First-principles data

At the DFT (PBEsol) level, tantalum (Im-3m, #229) shows an atomic volume of 18 Å³ per atom. In experiments on it, the volume is 18.01 Å³/atom (diffraction).

According to rVV10, WMo3Se2Te6 (P3m1, #156) (+2.4% biaxial strain parallel to (0001)) has an atomic volume of 26 Å³ per atom.

At the DFT (PBEsol) level, Sr2ScReO6 (Fm-3m, #225) (+2.25% biaxial strain parallel to (001)) shows an atomic volume of 13 Å³ per atom.

At the DFT (r2SCAN) level, SnSi3Ge4 (Cm) (+1.6% biaxial strain in the (001) plane) shows an atomic volume of 24 Å³ per atom.

According to PET-MAD-S 1.6 (machine-learned potential), Sr2TiNbO6 (Fm-3m, #225) (+1% uniaxial deformation along [110]) has an atomic volume of 13 Å³ per atom.

At the LAK level, Ba3Sc2O5F2 (I4/mmm, #139) shows an atomic volume of 16 Å³ per atom.

At the MACE-MPA-0 (machine-learned potential) level, K2MgTiO4 (Pmm2, #25) shows an atomic volume of 13 Å³ per atom.

According to SevenNet-l3i5 (machine-learned potential), LaAlNb2O8 (C2, #5) has an atomic volume of 12 Å³ per atom.

At the WC level, Ti4CoAlN2 (P-6m2, #187) shows an atomic volume of 12 Å³ per atom.

At the DFT (r2SCAN) level, Li2LaCd (Fm-3m) shows an atomic volume of 23 Å³ per atom.

At the DFT (PBE) level, Bi-IV (Cmce) shows an atomic volume of 33 Å³ per atom. In experiments on Bi (R-3m), the volume is 34.99 Å³/atom (4 K, diffraction).

At the MACE-MPA-0 (machine-learned potential) level, SiCu3 (Pm-3m, #221) shows an atomic volume of 12 Å³ per atom.

At the PBE+D3(BJ) level, tin diselenide (P6_3/mmc, #194) shows an atomic volume of 24 Å³ per atom. Experimentally, SnSe2 (P-3m1) has a volume of 25.64 Å³/atom (diffraction).

According to rVV10, Pb2BiTaO6 (Pmm2, #25) has an atomic volume of 17 Å³ per atom.

According to DFT (PBEsol), CoAg2Al (P3m1, #156) (+0.75% uniaxial deformation along [11-20]) has an atomic volume of 15 Å³ per atom.

According to PBE+D3(BJ), CdSnMgO3 (P4mm, #99) (under 2 GPa) has an atomic volume of 14 Å³ per atom.

According to PET-OMat-S+D3(BJ) (machine-learned potential), Hg2SSe (Pmc2_1, #26) has an atomic volume of 28 Å³ per atom.

According to DFT (PBE), Ti2ZrNbSi4 (Pm, #6) has an atomic volume of 16 Å³ per atom.

According to DFT (PBEsol), TiPdSi2 (Pmc2_1, #26) (+1% biaxial strain parallel to (100)) has an atomic volume of 15 Å³ per atom.

According to Stillinger-Weber (force field), Hg4SSe3 (P3m1, #156) (-1.2% biaxial strain parallel to (0001)) has an atomic volume of 27 Å³ per atom.

According to PET-MAD-S 1.6 (machine-learned potential), Ca2SrTi3O9 (Amm2, #38) (-1.5% uniaxial deformation along [100]) has an atomic volume of 12 Å³ per atom.

At the DFT (PBEsol) level, In3GaAl2Sb6 (P-4m2, #115) shows an atomic volume of 32 Å³ per atom.

According to PET-MAD-S 1.6+D3(BJ) (machine-learned potential), ferroelectric lithium niobate (R3c, #161) (-1.2% uniaxial deformation along [0001]) has an atomic volume of 10 Å³ per atom. Experimentally, unstrained LiNbO3 (R3c) has a volume of 10.63 Å³/atom (293 K, diffraction).

At the SevenNet-0 (machine-learned potential) level, ScBP2 (Amm2, #38) shows an atomic volume of 16 Å³ per atom.